DFT results

Compound & Symmetry & System & Method & Average volume per atom [A^3/atom] & experiment \\
\hline
monoclinic TaNb$_3$AsP$_3$ & Cm & +3% biaxial strain parallel to (001) & CHGNet 0.3.0 (machine-learned potential) & 16.8 & - \\
orthorhombic Ga$_2$AlSb$_3$ & Imm2 & under uniaxial strain of +1% in the [100] direction & MACE-MPA-0 (machine-learned potential) & 29.9 & - \\
trigonal AlBN$_2$ & P3m1 & - & MACE-MPA-0 (machine-learned potential) & 8.3 & - \\
monoclinic Sc$_3$Al$_2$N$_5$ & C2/m & - & GGA-PBEsol & 10.1 & - \\
hexagonal BiGaO$_3$ & P6$_3$/mmc & P = 3 GPa & PET-OMat-S+D3(BJ) (machine-learned potential) & 13.4 & - \\
monoclinic Pt$_4$GeSi$_3$ & Pm & under uniaxial strain of -0.5% in the [010] direction & MACE-MPA-0 (machine-learned potential) & 15.5 & - \\
rhombohedral K$_2$ClBr & R-3m & - & WC & 33.1 & - \\
hexagonal WP & P6$_3$mc & - & r²SCAN & 16.4 & WP (Pnma): volume = 14.39 Å³/atom (diffraction) \\
SnSiO4 & F-43m & - & SevenNet-0+D3(BJ) (machine-learned potential) & 22.7 & - \\
SbI3 & P63 & - & r2SCAN+D3(BJ) & 43.5 & SbI3 (R-3): volume = 42.20 Å³/atom (diffraction) \\
monoclinic BaSnS$_2$ & P2$_1$/c & under uniaxial strain of -1% in the [010] direction & r2SCAN+rVV10 & 28.6 & unstrained BaSnS2 (P21/c): volume = 28.57 Å³/atom (diffraction) \\
IrCo & R-3m & -2.4% biaxial strain in the (11-20) plane & GGA-PBEsol & 12.0 & - \\
tetragonal In$_3$Ga$_2$As$_5$ & I-4m2 & - & CHGNet 0.3.0 (machine-learned potential) & 27.2 & - \\
Li3Sb & Fm-3m & - & r²SCAN & 17.6 & volume = 17.75 Å³/atom (diffraction) \\
cubic HfSe$_2$ & Fm-3m & - & GGA-PBE & 23.5 & - \\
orthorhombic CuPb$_2$Sn$_2$ & Ccc2 & - & r²SCAN & 25.8 & - \\
monoclinic ZrTiNb$_4$N$_6$ & C2 & +0.8% biaxial strain parallel to (001) & GGA-PBEsol & 10.6 & - \\
tetragonal Ag$_2$IBr & P4/nmm & - & GGA-PBE & 27.2 & - \\
trigonal GaBN$_2$ & P3m1 & - & LDA & 8.6 & - \\
orthorhombic GeS & Pnma & under uniaxial strain of -1% in the [010] direction & rev-vdW-DF2 & 20.8 & unstrained GeS (Pnma): volume = 20.54 Å³/atom (diffraction) \\
spinel Mg$_2$SiO$_4$ & - & - & AM05 & 9.5 & volume = 9.36 Å³/atom (diffraction) \\
cubic Mo$_3$Ni$_2$Si & Fd-3m & - & GGA-PBE & 13.2 & - \\
trigonal CdHgSTe & P3m1 & - & AM05 & 29.5 & - \\
K2CdF2Br2 & P4/mmm & - & r2SCAN+D3(BJ) & 26.8 & - \\
orthorhombic Li$_4$PbO$_4$ & Cmcm & - & MACE-MPA-0 (machine-learned potential) & 11.5 & volume = 10.99 Å³/atom (diffraction) \\
GeO2 & C2/c & +1.6% biaxial strain in the (001) plane & PET-OMat-S (machine-learned potential) & 17.1 & unstrained GeO2 (P42/mnm): volume = 9.26 Å³/atom (diffraction) \\
tetragonal FeCo$_2$Ni$_3$ & P4mm & - & MACE-MPA-0 (machine-learned potential) & 11.1 & - \\
tetragonal Hf$_4$NbN$_5$ & I4/mmm & +1.2% biaxial strain parallel to (100) & PET-OMat-S (machine-learned potential) & 11.7 & - \\
tetragonal HfO$_2$ & P4$_2$/nmc & - & AM05 & 10.9 & HfO2 (P21/c): volume = 11.53 Å³/atom (diffraction) \\
tetragonal LaLuSc$_2$O$_6$ & I-42m & - & GGA-PBE & 12.8 & - \\
Hf3Si3N8 & R3 & +0.75% uniaxial strain along [0001] & GGA-PBE & 11.9 & - \\
orthorhombic CoNiGeSi & Pmn2$_1$ & - & GGA-PBEsol & 12.2 & - \\